Calculated properties

cubic K-Ba compound KBa₃ [Fm3̄m, No. 225]
functional: LDA
volume: 57 Å³ per atom

tetragonal ordered Hf₀.₅Zr₀.₅O₂ [I4̄m2, No. 119]
functional: PBEsol
volume: 14 Å³ per atom

orthorhombic TiPN₃ [Amm2, No. 38]
functional: PET-OMat-S (machine-learned potential)
volume: 13 Å³ per atom

orthorhombic Ni₂GaAs (nickel gallium arsenide) [Pmn2₁, No. 31]
functional: r2SCAN
volume: 13 Å³ per atom

monoclinic Zr₂CN [C2/m, No. 12]
functional: PBE
volume: 13 Å³ per atom

chalcopyrite cadmium germanium diphosphide
functional: r2SCAN
volume: 22 Å³ per atom
experiment: volume = 22.15 Å³/atom (diffraction)

Si7Ge [R3]
functional: r2SCAN
volume: 18 Å³ per atom

cubic GaB₃P₄ [P4̄3m, No. 215]
functional: PBEsol
volume: 13 Å³ per atom